compound & space group & case & functional & remark & highest phonon wavenumber at q = 0 (without LO–TO splitting) [cm^-1] & experimental value \\
\hline
cubic RbBr & F-43m, cubic & - & DFT-PBEsol & without LO-TO splitting & 93 & RbBr (Fm-3m): highest zone-centre phonon 88 cm⁻¹ (film, far-infrared transmission) \\
rhombohedral Ni2PtCo & R3m, rhombohedral & - & EAM (force field) & without LO-TO splitting & 299 & - \\
In2GaAlO6 & P-6m2 & +1.6% uniaxial strain along [0001], other dimensions held & DFT-PBE & without LO-TO splitting & 662 & - \\
Li2O & Pn-3m & - & PET-MAD-S 1.6 (machine-learned potential) & without LO-TO splitting & 770 & Li2O (antifluorite, Fm-3m): highest zone-centre phonon 520 cm⁻¹ (powder, Raman spectroscopy) \\
tetragonal Hg2SeTe & P-4m2, tetragonal & +3.6% shear, axes [110] and [001] & DFT-PBE & without LO-TO splitting & 136 & - \\
cubic CdNa6I8 & Fm-3m, cubic & - & PBE+D3 & without LO-TO splitting & 216 & - \\
trigonal Al2In3BN6 & P31m, trigonal & +0.5% strain applied along the [0001] axis & DFT-PBE & without LO-TO splitting & 880 & - \\
cubic ScP & Fm-3m, cubic & at the lattice parameters of ScAs & DFT-r2SCAN & without LO-TO splitting & 240 & - \\
tetragonal Fe2LaCeGe2 & P4mm, tetragonal & - & PET-OMat-S (machine-learned potential) & without LO-TO splitting & 260 & - \\
orthorhombic TiZrCa2O6 & Amm2, orthorhombic & - & MACE-MPA-0 (machine-learned potential) & without LO-TO splitting & 787 & - \\
cubic CsPbF3 & Pm-3m & -2% biaxial strain in the (001) plane & DFT-PBE & doubtful; without LO-TO splitting & 184 & - \\
orthorhombic NiAuSe2 & Amm2, orthorhombic & - & SevenNet-0 (machine-learned potential) & without LO-TO splitting & 256 & - \\
tetragonal ZrHfO4 & P-4m2, tetragonal & - & MACE-MPA-0+D3(BJ) (machine-learned potential) & without LO-TO splitting & 642 & - \\
tetragonal Ti2CN & P4/mmm, tetragonal & pressure: 2 GPa & GFN1-xTB (tight binding) & without LO-TO splitting & 512 & - \\
orthorhombic BAl3PSbAs2 & Amm2, orthorhombic & - & PET-OMat-S (machine-learned potential) & without LO-TO splitting & 545 & - \\
tetragonal SnSe2 & I-42d, tetragonal & at the lattice parameters of SnS2 & DFT-PBEsol & without LO-TO splitting & 250 & - \\
trigonal Cd2SeTe & P3m1, trigonal & - & DFT (LDA) & without LO-TO splitting & 189 & - \\
tetragonal Ni2KSe2 & I4/mmm, tetragonal & - & PET-MAD-S 1.6 (machine-learned potential) & without LO-TO splitting & 219 & - \\
rock-salt VC & Fm-3m & - & DFT (LDA) & without LO-TO splitting & 585 & - \\
MoSi2-type CuHf2 & - & +2.4% strain applied along the [001] axis & DFT-r2SCAN & without LO-TO splitting & 158 & - \\
tetragonal Zn5S2Se2Te & I-4m2, tetragonal & - & PET-OMat-S (machine-learned potential) & without LO-TO splitting & 289 & - \\
trigonal AlBaSiH & P3m1, trigonal & (0001) biaxial strain, ε = -2.4% & PET-MAD-S 1.6 (machine-learned potential) & without LO-TO splitting & 1299 & - \\
monoclinic PdPt2Si & P2_1/m, monoclinic & - & PET-OMat-S (machine-learned potential) & without LO-TO splitting & 383 & - \\
α-Bi2Se3 & - & pressure: 6 GPa & PBE+D3(BJ) & without LO-TO splitting & 196 & Bi2Se3 (R-3m) at ambient pressure: highest zone-centre phonon 172.5 cm⁻¹ (Raman) \\